[r²SCAN+D3] B₄C (space group Cm): electronic permittivity = 6.77
[B3LYP] Sr2YTaO6 (space group P21/c): electronic permittivity = 3.82
[RPBE] orthorhombic SnSe (space group Pnma): electronic permittivity = 12.2 [measured: electronic permittivity 18 (single crystal, along b, 295 K, far-infrared reflectance)]
[HSE] GdScO3 (space group Pnma), on the r2SCAN+D4 structure (remark: on the structure from r²SCAN+D4): electronic permittivity = 4.21
[GGA-PBE] malayaite (SnCaSiO₅): electronic permittivity = 3.47
[PBEsol+U] cubic spinel Cr₂CdO₄ (remark: on the crystal relaxed again in that, with a U of 2.8 eV on Cr): electronic permittivity = 5.53 [measured: electronic permittivity 4.6 (cubic spinel, single crystal, infrared reflectivity fit)]
[HSE06+D3] ceria (CeO₂) (space group Fm3̄m): electronic permittivity = 5.68 [measured: electronic permittivity 5.31 (fluorite)]
[B3LYP] Ga₂SrO₄ (space group P2₁/c): electronic permittivity = 3.02
[GGA-PBEsol] perovskite KMgF3 (space group Pm-3m): electronic permittivity = 2.12 [measured: electronic permittivity 1.85 (single crystal, infrared reflectivity at room temperature)]
[r²SCAN+D3] BaN₆ (space group P2₁/m): electronic permittivity = 2.96
[PBE+U] ErFeO3 (space group Pnma): electronic permittivity = 6.24
[GGA-PBE] LiH (space group Fm3̄m): electronic permittivity = 4.38 [measured: electronic permittivity 3.6 (table mostly at 300 K)]
[PBE+U] spinel MoAg₂O₄: electronic permittivity = 5.07
[r²SCANh] tetragonal BaO2 (space group I4/mmm): electronic permittivity = 3.25
[HSEsol] tetragonal scheelite VBiO₄: electronic permittivity = 6.02
[r²SCAN] rock-salt PbSe (space group Fm-3m), on the r2SCAN+rVV10 structure: electronic permittivity = 17.6 [measured: electronic permittivity 22.9]
[PBE+U] Mo₂K₂O₇ (space group P1̄): electronic permittivity = 3.13
[BLYP] orthorhombic GaLaO₃ (space group Pnma): electronic permittivity = 5.00
[LDA] thortveitite-type Mn₂P₂O₇ (space group C2/m): electronic permittivity = 3.72
[HSE] cubic SnBaO₃ (space group Pm3̄m): electronic permittivity = 4.10 [measured: electronic permittivity 4.3 (cubic perovskite, single crystal, 300 K, spectroscopic ellipsometry)]
[revPBE] chalcopyrite GaCuS₂ (space group I4̄2d): electronic permittivity = 8.85 [measured: electronic permittivity 6.15 (298 K)]
[r²SCAN with independent particles and G0W0's gap] antifluorite Mg₂Ge (space group Fm3̄m), at the r²SCAN equilibrium geometry: electronic permittivity = 12.5 [measured: electronic permittivity 13.9]
[LDA] calcite CaCO₃: electronic permittivity = 2.86 [measured: electronic permittivity 2.182 (calcite, along c, extrapolated from visible refractive index, refractive index dispersion)]
[r²SCANh] BeTe (space group F4̄3m): electronic permittivity = 6.68 [measured: electronic permittivity 6.9]